Simulation summary

r2SCAN meta-GGA run on Ti15Bi16SiO56 (space group P-1, #2) finished: computed band gap = 2.90 eV
GW (G0W0 from HSE06) run on rock-salt germanium selenide, start: HSE06 finished: computed band gap = 0.16 eV; vs experiment: GeSe (Pnma): band gap 1.0 eV (single crystal, optical absorption)
HSE06 hybrid DFT run on CdAg2SiTe4 (space group I-42m, #121) finished: computed band gap = 1.11 eV
HSE06 hybrid DFT run on CuLiCO3 (space group Ibca, #73) finished: computed band gap = 4.25 eV
HSE06 hybrid DFT run on lithium ditungstate (space group P-1, #2) finished: computed band gap = 5.23 eV; vs experiment: optical gap 4.03 eV (powder, absorption onset in UV-Vis diffuse reflectance)
r2SCAN meta-GGA run on Mn15Ni16Bi (space group Fm-3m) finished: computed band gap = 0.00 eV
HSEsol run on Al16Ag15KTe8Se24 (space group P1, #1) finished: computed band gap = 2.16 eV
HSE06 hybrid DFT run on kesterite SnBeCu2Se4 finished: computed band gap = 1.20 eV